AlB3N4 (Imm2) by PBEsol+D3(BJ) -> calculated energy band gap 2.2 eV
hcp Li (P63/mmc) by PBE+D3 (remark: without LO-TO splitting) -> highest Γ-point phonon frequency 345 cm^-1
TaZrS3Te (P3m1) by r2SCAN+D3(BJ)-ATM -> atomic volume 23 A^3/atom
Sn3Si3C4Ge2 (P3m1), +1% uniaxial strain along [1-100], other dimensions held by rev-vdW-DF2 -> calculated energy band gap 0.0 eV
In3Al2As2Sb3 (Imm2), -2.25% biaxial strain in the (001) plane by MACE-MPA-0 (machine-learned potential) -> atomic volume 30 A^3/atom
Sr2MgB2Se6 (C2/m) by DFT (PBEsol) -> lowest ω_opt(Γ) (< 0 if imaginary) -60.42 cm^-1
WMoS4 (R3m) by PBE+D3(BJ) -> reciprocal of the direction-averaged inverse hole effective mass 0.653 m₀
NaNbNCl (P-6m2) by DFT (PBE) (remark: doubtful: it includes the strain energy of another functional's geometry) -> formation energy from the elements -0.7 eV atom⁻¹
rhombohedral Al4C3 (R-3m), +1.5% biaxial strain in the (0001) plane by DFT (PBEsol) -> atomic volume 12 A^3/atom; vs measured: unstrained Al4C3 (R-3m): volume 11.42 Å³/atom (diffraction)
AuCu5Sn6 (C2/m), -3% biaxial strain in the (010) plane by PET-OMat-S (machine-learned potential) -> strain energy per atom 9.409 meV/atom, direction-averaged in-plane stress σip (positive for tension) -2.612 GPa
LiAsF6 (R-3), -1% uniaxial strain along [11-20] by DFT (PBEsol) -> length of lattice vector c 13.23 Å, theoretical density 3.345 g/cm3, mean nearest-neighbour (NN) spacing 1.804 Å, shortest bond length from As to its first coordination sphere 1.770 Å, maximum distance from As to its first-shell neighbors 1.771 Å, mean transverse normal strain 0.095 %; vs measured: unstrained LiAsF6 (R-3): a = 5.016, c = 13.028 Å (powder XRD)
Sn3PO4F3 (R3), +1% biaxial strain in the (0001) plane, other dimensions held by DFT-LDA -> calculated lowest direct band-gap energy E_dir 3.759 eV; vs measured: Sn3PO4F3 (R3): optical gap 4.31 eV (at room temperature, by diffuse reflectance, on a powder)